DFT results

- corundum-type indium sesquioxide, scandium-on-indium substitution (Sc(In)), 1 in every 16 substituted: HSE06 calculated widest gap in the density of states around EF 2.986 eV, calculated E_gap (HOMO-LUMO) 2.986 eV [experiment: undoped In2O3 (rhombohedral (corundum-type), from the matched diffraction card and hexagonal indexing, R-3c): optical gap = 3.08 eV (powder, UV-visible absorption)]
- bismuth selenide bromide, arsenic-on-selenium substitution (As(Se)) in a sheet, 1 in every 12 substituted: HISS calculated widest gap in the density of states around EF 1.409 eV, calculated E_gap (HOMO-LUMO) 0.893 eV, net μ_spin per cell 1 μB, largest local spin magnetic moment μ_spin 0.431 μB
- Ga₂In₅P₇ [No. 1], tin-on-indium substitution (Sn(In)) (site 3 of 5), 1 in every 10 substituted: PBEsol calculated widest gap in the density of states around EF 0.627 eV, calculated E_gap (HOMO-LUMO) 0.000 eV
- ordered Cd₀.₃₇₅Zn₀.₆₂₅Te [No. 25]: HSE06 calculated widest gap in the density of states around EF 1.798 eV, calculated E_gap (HOMO-LUMO) 1.798 eV
- K₂RbTeH [No. 123], arsenic-on-tellurium substitution (As(Te)), 1 in every 8 substituted: HSE06 calculated widest gap in the density of states around EF 1.488 eV, calculated E_gap (HOMO-LUMO) 1.196 eV, net μ_spin per cell 1 μB, largest local spin magnetic moment μ_spin 0.329 μB
- MnKCO₃F [No. 188], neutral potassium vacancy (V(K)), 42-atom host supercell: HSE06 (remark: not the ground state) calculated widest gap in the density of states around EF 4.366 eV, calculated E_gap (HOMO-LUMO) 0.000 eV, net μ_spin per cell 29 μB, largest local spin magnetic moment μ_spin 4.507 μB
- dicalcium stannate [No. 55], arsenic-on-oxygen substitution (As(O)) (4-fold site), 1 in every 16 substituted: r²SCAN+rVV10 (remark: doubtful) calculated widest gap in the density of states around EF 1.016 eV [experiment: undoped Ca2SnO4 (Pbam): band gap = 5.05 eV]
- ordered InGaS₀.₅Te₂.₅ [No. 8], neutral gallium vacancy (V(Ga)) (site 2 of 2), 30-atom host supercell: HSE06 calculated widest gap in the density of states around EF 0.921 eV, calculated E_gap (HOMO-LUMO) 0.000 eV
- AgCNS [No. 58]: evGW0@PBEsol calculated widest gap in the density of states around EF 3.717 eV, calculated E_gap (HOMO-LUMO) 3.717 eV [experiment: AgCNS (C2/c): band gap = 3.4 eV (powder, nanostructure, diffuse reflectance)]
- Bi3InSb2Te9, neutral Te vacancy (site 2 of 9) in a sheet, 30-atom cell: PBEsol calculated widest gap in the density of states around EF 0.246 eV, calculated E_gap (HOMO-LUMO) 0.000 eV
- calcia [No. 194], nitrogen-on-oxygen substitution (N(O)), 1 in every 16 substituted: r²SCAN50 (remark: doubtful) calculated widest gap in the density of states around EF 6.238 eV [experiment: undoped CaO (Fm-3m): band gap = 7.0 eV]
- MoSeTe, sheet: r2SCAN calculated widest gap in the density of states around EF 1.306 eV, calculated E_gap (HOMO-LUMO) 1.306 eV